{"compound": "tetragonal CaMgPt", "space_group": "#139", "method": "DFT (PBEsol)", "energy of formation [eV/atom]": -0.7}
{"compound": "tetragonal CoSc2", "space_group": "#140", "method": "r2SCAN meta-GGA", "energy of formation [eV/atom]": -0.1, "experiment": "formation enthalpy = -80.2 kJ/mol (give or take 0.02, by direct synthesis calorimetry)"}